Simulation summary

Q: What does DFT (PBEsol) give for Fe₃Si₂ (R3̄m, no. 166)?
A: The D_calc is 6.145 g/cm3, the mean nearest-neighbour distance is 2.370 angstrom, the a-axis lattice constant is 4.834 angstrom, the c is 17.92 angstrom and the average Si-site bond length (9 nearest neighbors) is 2.467 angstrom.

Q: What does PET-OMat-S (machine-learned potential) give for ZrS (P6₃/mmc, no. 194)?
A: The isotropic shear modulus μ (Hill approximation) is 105.5 GPa, the modulus of elasticity (Hill average) is 251.2 GPa, the energy relative to the P4/nmm phase is -131.5 meV per atom, the polycrystalline Poisson's ratio ν (Hill average) is 0.191, the isotropic aggregate VP is 6.909 km s⁻¹ and the S-wave velocity of the polycrystalline material is 4.270 km s⁻¹.

Q: What does EAM (force field) give for Pt (R3̄m, no. 166)?
A: The volume is 15.2 A^3/atom.
In the lab, Pt (Fm-3m) shows a volume of 15.08 Å³/atom (diffraction).

Task: estimate the rVV10 result for Hf₂VS₂Se₄ (P3̄m1, no. 164) ([0001] axis strained uniaxially by +0.8%).
Answer: calculated band gap Eg 0.00 eV

Task: estimate the r2SCAN+rVV10 result for C₈H₃₂B₆CrO₂ (P2₁/c, no. 14) (under 6 GPa) (remark: not the ground state; without LO-TO splitting).
Answer: highest optical phonon frequency at Γ 3196 cm^-1

Q: What does MACE-MPA-0+D3(BJ) (machine-learned potential) give for Zn2Pb2GeO8 (C2/m)?
A: The isotropic shear modulus μ (Hill approximation) is 30.75 GPa, the modulus of elasticity (Hill average) is 79.52 GPa, the polycrystalline Poisson's ratio ν (Hill average) is 0.293, the isotropic aggregate VP is 3.845 km s⁻¹, the S-wave velocity of the polycrystalline material is 2.079 km s⁻¹ and the Debye temperature derived from elastic moduli is 290.9 K.

Task: estimate the DD-PBE0 result for SiC₂N₄ (Pn3̄m, no. 224) (+1.2% equibiaxial strain in (111)).
Answer: strong optical absorption onset E_onset at 10 μm⁻¹ 7.622 eV, R(589 nm) 4.315 %, refractive index at 589 nm 1.524, 589 nm extinction coefficient 0.000, refractive index at 193 nm 1.810 and 193 nm extinction coefficient 0.000

Q: What does PET-OMAD-S+D3(BJ) (machine-learned potential) give for Ba₄PTe₂Br (I4/mmm, no. 139)?
A: The lowest ω_opt(Γ) (< 0 if imaginary) is 42.04 cm^-1.